First-principles data

Task: estimate the optB88-vdW result for ThCr2Si2-type BaRu2As2.
Answer: density of electronic states g(E) within roughly 0.2 eV on either side of the Fermi level 0.376 states/eV per atom

Task: estimate the r²SCAN result for MoGeSi (I4mm) (+1% biaxial strain in the (001) plane) (remark: doubtful).
Answer: density of electronic states g(E) within roughly 0.2 eV on either side of the Fermi level 0.081 states/eV per atom

Q: What does r²SCAN give for tetragonal HfAgGa2 (P4/mmm) ((001)-plane biaxial strain: +1.5%)?
A: The density of electronic states g(E) within roughly 0.2 eV on either side of the Fermi level is 0.303 states/eV per atom, the mean magnitude of the group velocity on the Fermi surface is 7.576 10⁵ m/s, the energy difference ΔE with respect to the unstrained lattice is 4.544 meV atom⁻¹ and the average in-plane stress (tensile positive) is 2.744 GPa.

Q: What does LDA (VWN) give for IrCu (P4/mmm)?
A: The density of electronic states g(E) within roughly 0.2 eV on either side of the Fermi level is 1.480 states/eV per atom, the mean magnitude of the group velocity on the Fermi surface is 3.538 10⁵ m/s, the isotropically averaged Drude plasma energy is 7.538 eV, the basal-plane Drude plasma energy ħω_p is 8.107 eV, the ħω_p,c is 6.249 eV and the direction-averaged ρλ is 4.398 10⁻¹⁶ Ω m².

Task: estimate the PW91 result for hexagonal Zr3Cu4Ge2 (P-62m).
Answer: density of electronic states g(E) within roughly 0.2 eV on either side of the Fermi level 0.363 states/eV per atom

Q: What does GGA-PBE give for hexagonal CoFe (P-6m2) (remark: doubtful)?
A: The density of electronic states g(E) within roughly 0.2 eV on either side of the Fermi level is 1.852 states/eV per atom and the mean magnitude of the group velocity on the Fermi surface is 2.418 10⁵ m/s.

Q: What does GGA-PBE give for orthorhombic Ni2InSb (Pmn21) (remark: doubtful: the k-mesh, or the interpolation on it, may be too coarse)?
A: The density of electronic states g(E) within roughly 0.2 eV on either side of the Fermi level is 0.383 states/eV per atom.

Task: estimate the GGA-PBEsol result for orthorhombic PtSi (Pnma) (+3.6% shear strain between [100] and [001]).
Answer: density of electronic states g(E) within roughly 0.2 eV on either side of the Fermi level 0.226 states/eV per atom, energy difference ΔE with respect to the unstrained lattice 5.807 meV atom⁻¹ and tangential stress 3.539 GPa

Q: What does GGA-PBEsol give for B2 AgZn?
A: The density of electronic states g(E) within roughly 0.2 eV on either side of the Fermi level is 0.240 states/eV per atom, the VRH shear modulus G is 28.79 GPa, the Young's modulus (Voigt–Reuss–Hill average) is 79.92 GPa, the elastic stiffness coefficient c11 is 127.2 GPa, the elastic stiffness coefficient c12 is 114.4 GPa and the elastic stiffness coefficient c44 is 68.29 GPa.
Measurements on it find a C11 of 101.9 GPa (ultrasonic pulse-echo data of Matsuo 1980) and a C44 of 54.8 GPa (ultrasonic pulse-echo data of Matsuo 1980).

Task: estimate the revTPSS result for L1₀-ordered AuAg.
Answer: density of electronic states g(E) within roughly 0.2 eV on either side of the Fermi level 0.245 states/eV per atom and mean magnitude of the group velocity on the Fermi surface 11.55 10⁵ m/s

Q: What does LDA give for MoCo (P4/mmm)?
A: The density of electronic states g(E) within roughly 0.2 eV on either side of the Fermi level is 0.920 states/eV per atom, the spin polarisation in the vicinity of the Fermi level is -38.26 % and the largest on-site spin moment is 1.718 μB.

Task: estimate the GGA-PBE result for rhombohedral Li4Au2GaPb (R3m).
Answer: density of electronic states g(E) within roughly 0.2 eV on either side of the Fermi level 0.291 states/eV per atom

Q: What does GGA-PBEsol give for cubic Nb6ZnSn (Pm-3) (remark: doubtful: the k-mesh, or the interpolation on it, may be too coarse)?
A: The density of electronic states g(E) within roughly 0.2 eV on either side of the Fermi level is 1.538 states/eV per atom.

Task: estimate the optB88-vdW result for monoclinic AuAg7InSn (Pm) (-0.8% [001] uniaxial strain).
Answer: density of electronic states g(E) within roughly 0.2 eV on either side of the Fermi level 0.308 states/eV per atom

Q: What does GGA-PBE give for CSi9 (Cm) (-3.6% uniaxial strain along [001], other dimensions held) (remark: doubtful)?
A: The density of electronic states g(E) within roughly 0.2 eV on either side of the Fermi level is 0.050 states/eV per atom.

Q: What does GGA-PBE give for trigonal SiC (carborundum) (P3m1)?
A: The density of electronic states g(E) within roughly 0.2 eV on either side of the Fermi level is 0.177 states/eV per atom.